Computed values

Formula & Symmetry & Case & experimental value & Functional & Remark & Result \\
\hline
Fe2InS2 (iron indium sulfide) & I4/mmm & - & - & SCAN+rVV10 & - & mean atomic volume 16.9 Å³ per atom \\
AlRbAsH & R3m & - & - & TASK & - & computed band gap Eg 3.43 eV \\
omega-titanium & - & - & Ti (hexagonal): band gap = 0 eV (a metal, no gap) & SCAN & - & computed band gap Eg 0.00 eV \\
FeCoRuGe (iron cobalt ruthenium germanide) & F-43m & 1/1 SL & FeCoRuGe (F-43m): saturation moment per atom = 1.25 μB (5 K, isothermal magnetisation) & GGA-PBEsol & - & magnetic moment per atom 1.15 Bohr magnetons per atom \\
YZrNi2Al intermetallic & Imm2 & - & - & r²SCAN & - & mean atomic volume 17.3 Å³ per atom \\
Sr4SeSTe2 & Pmm2 & - & - & MS1 & doubtful: it includes the strain energy of another functional's geometry & ΔEf -2.03 eV/atom \\
aluminum orthoniobate (AlNbO4) & Fd-3m & - & - & MS2 & - & direction-averaged hole mass mh (harmonic mean) 1.716 mₑ \\
TiGeO4 & P2_1 & 4/4 SL & - & GGA-PBEsol & - & mean atomic volume 17.7 Å³ per atom \\